First-principles data

## tetragonal TiNi<sub>15</sub>Si<sub>4</sub>(112) [#123], no spin
DFT-r2SCAN results
surface energy: 2.49 J/m²

## tetragonal Ge<sub>5</sub>Te<sub>2</sub>S<sub>8</sub> [#82]
DD-r2SCANH with spin-orbit coupling results
difference between the lowest direct and fundamental band gaps (E<sub>dir</sub> − E<sub>g</sub>) in DD-r2SCANH: 0.04 eV

## orthorhombic FeCo<sub>2</sub>Sn<sub>3</sub> [#65]
DFT-PBEsol results
net magnetization: 0.00 μ_B/atom

## α-tin(II) tungstate
r2SCAN+rVV10 results
net magnetization: 0.00 μ_B/atom

## hexagonal La<sub>2</sub>Th(10-11) [#191]
r2SCAN+rVV10 results
E<sub>vac</sub> − E<sub>F</sub>: 3.10 eV

## monoclinic Rb<sub>7</sub>AgCrMo<sub>7</sub>Sb<sub>8</sub>O<sub>48</sub> [#8]
DFT-r2SCAN results
net magnetization: 0.00 μ_B/atom

## GdCuCd7Zn7Te8Se8 [Cm]
r2SCAN+rVV10 results
crystal density: 5.76 g/cm³
formation energy with respect to competing phases: 70 meV per atom
cohesive energy per atom: 2.91 eV/atom

## CeSiO [Cmcm]
DFT-r2SCAN results
G-modulus: 56 GPa
E: 130 GPa

## trigonal Sc<sub>2</sub>WO<sub>6</sub> [#150]
DFT-r2SCAN results
ion-clamped dielectric constant (r²SCAN): 4.89

## Ca4NiAu3 [Cm]
DFT-r2SCAN results
compression modulus: 51 GPa

## triclinic Si<sub>3</sub>O<sub>6</sub>S [#1]
DFT-r2SCAN results
crystal density: 2.28 g/cm³
formation energy with respect to competing phases: 16 meV per atom
cohesive energy per atom: 6.10 eV/atom

## cubic NaSrTaSiO<sub>6</sub> [#216]
DFT-r2SCAN results
E<sub>f</sub>: -2.99 eV/atom

## Hf3Nb4N8 [P63/mmc]
DFT-r2SCAN results
crystal density: 9.86 g/cm³
formation energy with respect to competing phases: -36 meV per atom
cohesive energy per atom: 7.17 eV/atom

## half-Heusler TiPdGe, interstitial hydrogen atom (H<sub>i</sub>)
r2SCAN, against HSE06's band edges results
defect donor level below the conduction band edge: 0.24 eV
acceptor ionization energy: 0.74 eV
depth of the defect's deepest level from the nearer band edge: 0.24 eV

## cubic ScNiAs [#216]
DFT-r2SCAN results
G-modulus: 76 GPa
E: 189 GPa

## Ni2Pd4Cu3In3 [P-1]
DFT-r2SCAN results
volume per atom: 14.5 Å³/atom

## Mo2CS2 [Cmcm]
DFT-r2SCAN results
crystal density: 4.55 g/cm³
formation energy with respect to competing phases: 486 meV per atom
cohesive energy per atom: 5.11 eV/atom
total DOS at the Fermi energy: 0.36 per eV per atom

## In2Sn2O7 [Fd-3m]
DFT-r2SCAN results
net magnetization: 0.00 μ_B/atom

## BaAgInSe3 [Cmcm]
r2SCAN+rVV10 results
compression modulus: 49 GPa

## orthorhombic Ge<sub>2</sub>ON<sub>2</sub> [#36]
r2SCAN+rVV10 results
E<sub>f</sub>: -0.70 eV/atom

## orthorhombic gallium(III) arsenate [#20], neutral missing oxygen atom (v<sub>O</sub>), O-rich
DFT-r2SCAN results
defect formation energy: 2.79 eV

## rock-salt tantalum(IV) carbide, face: (1 1 1), rich: C
DFT-PBEsol results
surface formation energy of the most stable termination of the (111) facet at the upper limit of the carbon chemical potential: 3.38 J/m²
WF of the (111) termination with the lowest surface energy at the C-rich chemical potential limit: 4.80 eV

## hexagonal Hf<sub>3</sub>Si<sub>21</sub>N<sub>32</sub> [#174]
DFT-r2SCAN results
compression modulus: 216 GPa

## LiHCO3 [P21]
r2SCAN+rVV10 results
E<sub>f</sub>: -1.65 eV/atom

## rhombohedral Al<sub>4</sub>Zr<sub>3</sub>Ta<sub>3</sub>N<sub>12</sub> [#166]
DFT-r2SCAN results
crystal density: 7.32 g/cm³
formation energy with respect to competing phases: 172 meV per atom
cohesive energy per atom: 6.54 eV/atom
total DOS at the Fermi energy: 0.17 per eV per atom

## Nb3Ir4Al2Sb3 [P-43m], (111) surface
r2SCAN+rVV10 results
surface energy: 1.97 J/m²

## monoclinic CsGaTe<sub>2</sub> [#15]
DFT-r2SCAN results
E<sub>f</sub>: -0.91 eV/atom

## CaLaAg3 [Cmcm], (010) surface
RPBE results
energy of hydrogen adsorption with the revised Perdew–Burke–Ernzerhof (RPBE) functional: -0.25 eV
CO adsorption energy (RPBE): -0.40 eV
E<sub>ads</sub>(H) − E<sub>ads</sub>(CO) (RPBE): 0.16 eV

## trigonal Pt<sub>3</sub>CuAu<sub>5</sub> [#157]
DFT-r2SCAN results
volume per atom: 16.1 Å³/atom

## tetragonal MgIn<sub>2</sub>GeSb<sub>4</sub> [#121]
DFT-HSE06 results
computed direct gap E<sub>g</sub>^dir: 0.70 eV

## CuP3 [I-42d]
the study of doping limits (r2SCAN, against HSE06's band edges) results
p-type doping limit above the VBM: -0.72 eV
n-type pinning energy below the CBM: -0.17 eV

## Ga2O3 [P63/mmc]
DFT-r2SCAN results
volume per atom: 10.2 Å³/atom
measured: Ga2O3 (C2/m): volume 10.44 Å³/atom (273 K, diffraction)